Calculated properties

Task: estimate the DFT-PBEsol result for WZnO4 [P2/c, #13] ([100]–[010] shear strain: +4.5%).
Answer: mean nearest-neighbour distance 1.874 Å, shortest Zn–X distance (X in the first shell) 2.010 Å and longest Zn–neighbour distance in the first coordination sphere 2.283 Å

Task: estimate the DFT-PBE result for B2 ZnAg.
Answer: electronic DOS in a window of about ±0.2 eV centered on the Fermi energy 0.247 states/eV per atom and average electron speed at the Fermi level 14.57 10⁵ m/s

Task: estimate the GFN1-xTB (tight binding) result for Bi2TeSe [P3m1, #156].
Answer: incompressibility 63 GPa

Task: estimate the MACE-MPA-0 (machine-learned potential) result for CuNaO [I4/mmm, #139] ((001)-plane biaxial strain: +2%).
Answer: E_strained − E_unstrained 3.814 meV per atom and mean in-plane normal stress in the tension-positive convention 1.840 GPa

Q: What does hybrid DFT (HSE06) give for CrThSe3 [Cmcm, #63]?
A: The computed E_gap is 0.00 eV.

Q: What does PET-OMAD-S+D3(BJ) (machine-learned potential) give for GeSiN2O [Cm, #8] (under uniaxial strain of +1.5% in the [010] direction)?
A: The V/N is 12.7 Å³/atom.

Task: estimate the DFT-PBEsol result for Mn2SrBaO6 [Fm-3m, #225] (remark: not the ground state).
Answer: total magnetic moment per atom 0.60 Bohr magnetons per atom

Task: estimate the RPBE result for face-centered cubic Co.
Answer: total magnetic moment per atom 1.69 Bohr magnetons per atom
In experiments on Co (Fm-3m), the saturation moment per atom is 1.7 μB (fcc, approximate value).

Task: estimate the DFT (r2SCAN) result for Al3LuO6 [R3, #146].
Answer: computed E_gap 5.90 eV

Q: What does WC give for TiCr4CN4 [P3m1, #156]?
A: The total magnetic moment per atom is 0.00 Bohr magnetons per atom.

Q: What does revPBE give for ScLaO3 [P3m1, #156]?
A: The hole eff. mass (directional harmonic avg.) is 1.892 m0.

Task: estimate the HSE06@PBE result for TaBiPb2O6 [Amm2, #38] ((001)-plane biaxial strain: -1%) (remark: doubtful: the step to a band edge, which was taken from another method's bands, may not hold here).
Answer: computed E_gap 2.24 eV

Q: What does rev-vdW-DF2 give for SnGe3SSe3 [Pm, #6]?
A: The a-axis lattice constant is 4.433 Å, the unit-cell parameter b is 3.900 Å, the cell parameter along the c axis is 11.00 Å, the mass density is 5.286 g/cm^3, the mean nearest-neighbour distance is 2.561 Å and the β angle of the conventional unit cell is 90.12 deg.

Task: estimate the MACE-MPA-0 (machine-learned potential) result for La2YLuO6 [P21/c] (+3% biaxial strain in the (001) plane).
Answer: V/N 15.5 Å³/atom

Task: estimate the DFT-PBE result for ZnCdSeTe [I-4m2, #119].
Answer: computed E_gap 0.26 eV

Q: What does DFT-PBE give for CrTiSe2 [P-3m1, #164] (remark: doubtful)?
A: The maximum site-projected spin moment is 3.430 μ_B.

Q: What does PBE+D3(BJ) give for Pt2S2SeTe [Pm]?
A: The computed E_gap is 0.00 eV.

Task: estimate the DFT-PBE result for Ba2Mn2Sb3Bi [I4mm] (+1.5% biaxial strain in the (001) plane).
Answer: maximum site-projected spin moment 3.846 μ_B, E_strained − E_unstrained 2.976 meV per atom and mean in-plane normal stress in the tension-positive convention 1.022 GPa

Q: What does PBE+U give for VLi5O4 [Pmn21, #31]?
A: The formation energy from the elements is -2.16 eV per atom.

Task: estimate the SevenNet-l3i5 (machine-learned potential) result for NiPtTi2Si2 [Pmn21, #31] ((010)-plane biaxial strain: +0.75%).
Answer: E_strained − E_unstrained 1.215 meV per atom and mean in-plane normal stress in the tension-positive convention 1.823 GPa

Q: What does DFT-PBE give for SiGeO2S2 [Cmmm, #65]?
A: The mass density is 4.030 g/cm^3, the mean nearest-neighbour distance is 2.057 Å, the a-axis lattice constant is 6.622 Å, the unit-cell parameter b is 8.057 Å, the cell parameter along the c axis is 3.040 Å and the avg. NN distance at the Si site (4 neighbors) is 1.897 Å.

Q: What does EAM (force field) give for Al [Fm-3m]?
A: The V/N is 16.6 Å³/atom.
As measured, Al (Fm-3m) has a volume of 16.41 Å³/atom (diffraction).

Q: What does DFT-PBEsol give for Heusler Ni2MnSb [Fm-3m, #225]?
A: The electronic DOS in a window of about ±0.2 eV centered on the Fermi energy is 0.545 states/eV per atom, the average electron speed at the Fermi level is 4.568 10⁵ m/s, the degree of spin polarisation around EF is -9.41 %, the elastic modulus C11 is 161.1 GPa, the elastic modulus C12 is 161.9 GPa and the elastic modulus C44 is 83.36 GPa.

Q: What does MACE-MPA-0 (machine-learned potential) give for Nb2Zr3O10 [C2/m, #12] (under uniaxial strain of -1.6% in the [100] direction)?
A: The V/N is 11.0 Å³/atom.